Calculated properties

SevenNet-l3i5 (machine-learned potential) predicts that Cu2CdS4 (I41/a) (remark: doubtful: it relaxed to a cell whose proportions differ from the given one's by over 8%) has a volume of 18.9 Å³ per atom.

r²SCAN gives Ac₂NOCl (P3m1) a volume of 23.4 Å³ per atom.

PBEsol+U predicts that Li2BaCrO4 (I-42m) (spins parallel) has a volume of 12.7 Å³ per atom.

PET-OMat-S (machine-learned potential) predicts that RuNi₃Cu₄ (P4̄m2) has a volume of 11.7 Å³ per atom.

optPBE-vdW predicts that In₂Ga₅PSb₆ (R3m) (pressure: 1.5 GPa) has a volume of 29.9 Å³ per atom.

PBEsol gives Al₃Ga₃S₆TeSe₂ (Cm) (biaxial ε∥ = +3%, (001) plane) a volume of 23.9 Å³ per atom.

PBEsol gives MoSbF₆ (P3) (remark: not the ground state) a volume of 16.1 Å³ per atom.

MACE-MPA-0+D3(BJ) (machine-learned potential) predicts that orthorhombic SiSe2 (Ibam) (+3% biaxial strain in the (001) plane) has a volume of 30.2 Å³ per atom. Experimentally, unstrained SiSe2 (Ibam) has a volume of 28.25 Å³/atom (diffraction).

HSE06 predicts that LiGaC₄N₄ (P4̄3m) has a volume of 20.9 Å³ per atom.

PBEsol gives IrCoNi₄Al₆ (I4mm) a volume of 12.0 Å³ per atom.

HSE06 predicts that Ba2PdNiSb2 (P-6m2) (+1.2% biaxial strain in the (0001) plane) has a volume of 29.6 Å³ per atom.

optPBE-vdW predicts that Pd6NiAl (P4/mmm) has a volume of 14.7 Å³ per atom.

r²SCAN0 gives AgAuCdSiS₄ (I4̄) a volume of 21.9 Å³ per atom.

r²SCAN predicts that Ag₃CuS₂ (I4₁/a) has a volume of 19.2 Å³ per atom. Experimentally, Ag3CuS2 (I41/amd) has a volume of 18.41 Å³/atom (diffraction).

r²SCAN gives MgCd₂Hg₂S₅ (R3m) a volume of 25.1 Å³ per atom.

PET-OMat-S (machine-learned potential) predicts that Fe₅Pt₄Ni (P4/mmm) has a volume of 13.5 Å³ per atom.

HSE06 predicts that Sc2Ni9Ga (P4/mmm) (remark: doubtful: the cells may be in different spin or electronic states, so their differences needn't come from the stated change) has a volume of 12.2 Å³ per atom.

r²SCAN predicts that cotunnite (PbCl₂) (Pnma) has a volume of 26.7 Å³ per atom. Experimentally, it has a volume of 25.91 Å³/atom (diffraction).

mBEEF gives BaCrS₂ (P4/nmm) (FM configuration) a volume of 24.7 Å³ per atom.

PBEsol predicts that Mg₂Al (C2/c) has a volume of 20.1 Å³ per atom.

HSE06 gives Mg₂Ge₂PSb₃ (C2) a volume of 28.7 Å³ per atom.

HSE06+D3(BJ) gives C10H6F2AuI4N2 (P-1) a volume of 16.7 Å³ per atom.

PET-OMAD-S (machine-learned potential) predicts that MgHg₂Zn₃Te₆ (Pmm2) has a volume of 31.0 Å³ per atom.

PBEsol predicts that Ru3Cd7 (Im-3m) has a volume of 19.9 Å³ per atom.

PET-OMAD-S (machine-learned potential) predicts that CaAg₂Se₂ (P3̄m1) has a volume of 22.2 Å³ per atom.

MACE-MPA-0 (machine-learned potential) predicts that Ta4Pd (I4/m) has a volume of 17.6 Å³ per atom.

SevenNet-0 (machine-learned potential) gives TiAgGa (P6₃/mmc) a volume of 16.9 Å³ per atom.

r²SCAN gives Ba2CdN2 (I4/mmm) a volume of 24.1 Å³ per atom.

rMS-RPBEl predicts that L12 TaCo₃ (uniaxially strained by +3% along [111]) has a volume of 11.9 Å³ per atom. In experiments on unstrained TaCo3 (Pm-3m), the volume is 12.36 Å³/atom (diffraction).

r²SCAN predicts that NaCu₂VS₄ (P4̄2m) (uniaxially strained by -1.2% along [110]) has a volume of 24.5 Å³ per atom.

r²SCAN predicts that TiMoCo (Imm2) has a volume of 13.9 Å³ per atom.

HSE06 gives TiVCu (Cmmm) a volume of 14.0 Å³ per atom.